Simulation summary

## BaSr2Mg [P4mm]
MACE-MPA-0 (machine-learned potential) results
E_f: -0.02 eV per atom

## cubic KCdF3 [Pm-3m, No. 221]
PBEsol+D3(BJ) results
theoretical band gap Eg: 2.89 eV

## cubic CaGeO3 perovskite [Pm-3m, No. 221]
r2SCAN results
E_f: -2.42 eV per atom
experiment: CaGeO3 (triclinic, P-1): formation enthalpy -1285.3 kJ/mol (298 K)

## AlNbO4 [Fd-3m, No. 227]
MS2 results
remark: doubtful: it includes the strain energy of another functional's geometry
E_f: -2.67 eV per atom

## W2Ag2CuAl3 [P4mm, No. 99]
r2SCAN results
remark: doubtful: the average over energy may be far from the value at the Fermi level itself, and can even change the other way
average DOS within approximately ±0.4 eV of the Fermi level: 0.549 states/eV per atom

## T-YTaO4 [I41/a]
r2SCAN results
median energy of optical transitions: 9.259 eV

## MgAsP [C222, No. 21], 2 + 2 superlattice
HSE06 results
D_calc: 3.176 g cm⁻³
mean nearest-neighbour distance: 2.381 angstrom
lattice parameter along the a axis: 11.02 angstrom
cell length b: 11.02 angstrom
c: 4.483 angstrom
average nearest-neighbor distance around As (CN = 4): 2.519 angstrom

## NbS2H, nanosheet, two layers, turned 180°, S over S
HSE03 results
electron affinity: 4.11 eV

## Co2AgSn [P4/mmm]
MACE-MPA-0 (machine-learned potential) results
second-order elastic constant C44: 85.22 GPa
highest Gamma-point phonon wavenumber of the calculated cell: 196.6 1/cm
νH: 0.367
vL (polycrystal): 3.947 km/s
transverse sound velocity vt of the polycrystalline aggregate: 1.810 km/s
ΘD (elastic): 247.8 K

## TaNbCr3Co [P2/m, No. 10], 1 + 1 superlattice
SOGGA results
remark: doubtful: it includes the strain energy of another functional's geometry
E_f: -0.10 eV per atom

## La2TaNbO8 [Cm], 1 + 1 superlattice
r2SCAN results
D_calc: 6.874 g cm⁻³
mean nearest-neighbour distance: 2.020 angstrom
lattice parameter along the a axis: 14.69 angstrom
cell length b: 3.951 angstrom
c: 5.659 angstrom
cell angle beta (conventional cell): 90.15 degrees

## WN2 [P-6m2]
optB86b-vdW results
volume: 9.6 Å³ per atom
experiment: WN2 (R-3m): volume 13.18 Å³/atom (diffraction)

## CsAg2IBrCl [Amm2, No. 38], 1 + 1 superlattice
MS2 results
remark: doubtful: it includes the strain energy of another functional's geometry
E_f: -0.88 eV per atom

## LiCu4In [F-43m, No. 216]
PBEsol results
volume: 13.7 Å³ per atom

## MnCoNi2 [P4/mmm, No. 123]
SCAN+rVV10 results
remark: doubtful: it relaxed to a cell whose proportions differ from the given one's by over 8%
theoretical band gap Eg: 0.00 eV

## Pt2Rh2CuAl3 [Pmm2], 2 + 2 superlattice
r2SCAN results
D_calc: 11.34 g cm⁻³
mean nearest-neighbour distance: 2.571 angstrom
lattice parameter along the a axis: 3.241 angstrom
cell length b: 8.166 angstrom
c: 8.198 angstrom
average nearest-neighbor distance around Rh (CN = 8): 2.594 angstrom

## ZnCdGa2O5 [R3m], 1 + 1 superlattice
PBEsol results
electron effective mass: 0.14 m0

## Na4SiGeO6 [Cm, No. 8], 1 + 1 superlattice
G0W0+BSE results
lowest direct exciton binding energy: 1.209 eV
excitation energy of the lowest-lying bright excitonic state: 5.888 eV
n(589 nm) with excitonic effects: 1.585

## Ir4Co3Ni3 [P4/mmm], 1 + 1 superlattice
MGGAC results
remark: doubtful
net magnetization: 1.13 μ_B/atom

## Ti2CdAu [P21/m, No. 11], 2 + 2 superlattice
rMS-RPBEl results
theoretical band gap Eg: 0.00 eV

## RuIrNi4Al2C [P4/mmm, No. 123], 2 + 2 superlattice
PBEsol results
reflectance (589 nm): 56.91 %
589 nm refractive index: 2.658
extinction coefficient at 589 nm: 3.361
193 nm refractive index: 2.164
extinction coefficient at 193 nm: 1.859

## SrNiS3 [P63/mmc, No. 194]
MACE-MPA-0 (machine-learned potential) results
E_f: -0.88 eV per atom

## Ti2Si [I4/mcm, No. 140]
PET-MAD-S 1.6 (machine-learned potential) results
E_f: -0.71 eV per atom

## Hf2Nb2C2SeS [P-6m2, No. 187], 1 + 1 superlattice
mBEEF results
E_f: -1.04 eV per atom

## HfTiW4N2 [P4mm], 1 + 1 superlattice
MACE-MPA-0 (machine-learned potential) results
volume: 13.5 Å³ per atom

## Ca3SiO [Pm-3m]
HSE03 results
remark: doubtful: differences from other cells or methods may come from unequal k-meshes, smearings or other settings
theoretical band gap Eg: 0.36 eV
experiment: Ca3SiO (Pnma): band gap 0.87 eV (powder, diffuse reflectance)

## Ca2LaScCu2Se6 [P-1, No. 2], 2 + 2 superlattice
PBEsol results
volume: 23.3 Å³ per atom

## Ti2Co2Ni2GaAl [P-4m2]
SevenNet-0 (machine-learned potential) results
E_f: -0.61 eV per atom

## AlGaTe2 [P4/nmm, No. 129], 2 + 2 superlattice
r2SCAN results
E_f: -0.24 eV per atom

## Ag2Pt [P-3m1, No. 164]
r2SCAN results
E_f: -0.06 eV per atom

## TiGeO4 [P21, No. 4], 4 + 4 superlattice
PBEsol results
electron effective mass: 1.02 m0

## MgAlGaSe4 [P222], 3 + 3 superlattice
HSE06 results
electron effective mass: 0.21 m0